Computed values

| formula | symmetry | system | functional | remark | result | experiment |
|---|---|---|---|---|---|---|
| SbAs | R3m | (11-20) surface, 18.3 Å film | r²SCAN | - | average nearest-neighbor distance 2.647 Å; height difference between the highest and lowest nuclei in the film 16.08 Å; shortest interatomic distance d_min 2.583 Å | - |
| SnSi2O6 | C2 | - | PBE | - | average volume per atom 14.9 Å^3/atom | - |
| TaN | I41md | - | PBE | - | average volume per atom 10.9 Å^3/atom | TaN (P6/mmm): volume = 11.28 Å³/atom (diffraction) |
| Ta2O5 | Cmmm | neutral vacant O site (site 1 of 3), 28-atom cell, Ta-rich | PBEsol | - | defect formation energy 1.83 eV | - |
| Ti2CN(110) surface | P4/mmm | 6.4 Å film | optB88-vdW | - | E_vac − EF 3.85 eV | - |
| Co3Ni3P4 | Pmm2 | - | r²SCAN | doubtful: it includes the strain energy of another functional's geometry | heat of formation -0.46 eV atom⁻¹ | - |
| KLaZrSnO6 | I4/mmm | - | SevenNet-0 (machine-learned potential) | - | average volume per atom 14.2 Å^3/atom | - |
| α-SnO | P4/nmm | isolated sheet, 2 layers | revPBE+D3 | - | E_vac − E_VBM 4.24 eV | SnO (P4/nmm): ionisation energy = 4.65 eV (film, p-type, measured in air, photoelectron spectroscopy in air) |
| BaZrPI(11-20) surface | R3m | 4.1 Å film | PBEsol | - | E_vac − EF 2.50 eV | - |
| Te2Se | C2 | (100) surface, 14.4 Å film | r²SCAN | - | computed minimum direct band gap 0.632 eV | - |
| zinc-blende HgSe(110) surface | F-43m | 4.3 Å film | PBEsol+D3 | - | E_vac − E_VBM 5.30 eV | HgSe (F-43m): ionisation energy = 5.8 eV (photoelectric threshold) |
| PtCuAl4 | I422 | - | PBEsol | - | density of states within about 0.4 eV of the Fermi energy 0.366 states/eV per atom | - |